Computed values

formula, symmetry, case, functional, remark, mean atomic volume [Å3/atom], measured
ordered Zn0.25Hg0.75S0.75Te0.25, Pmn2_1, -, HSE, -, 26, -
ordered Zn0.75Hg0.25Sn2, Pm-3m, -, HSE, -, 26, -
BeCd3Te3Se, R3m, -, r²SCAN, -, 30, -
MnHfF6, P-1, -, HISS, doubtful, 17, -
rutile-type ZrO2, P4_2/mnm, at 8 GPa, HSEsol, -, 12, "ZrO2 (P21/c) at ambient pressure: volume = 11.73 Å³/atom (298 K, diffraction)"
Zr3NbC2N2, P-6m2, -, PET-OMAD-S (machine-learned potential), -, 12, -
CdSnAsSb, R3m, +3% uniaxial strain along [0001], HSE12, -, 32, -
PtSSe, P-3m1, -, HSE06+D3(BJ), doubtful: it relaxed to a cell whose proportions differ from the given one's by over 8%, 18, -
Al3PBi2, P3m1, -, GGA-PBEsol, -, 28, -
GeSe, I4/m, -, rVV10, -, 29, GeSe (Pnma): volume = 22.91 Å³/atom (diffraction)
Hg2CdTe3, Imm2, -, r²SCAN, -, 35, -
Rb2AuCl, Cmcm, -, CAM-B3LYP, -, 38, -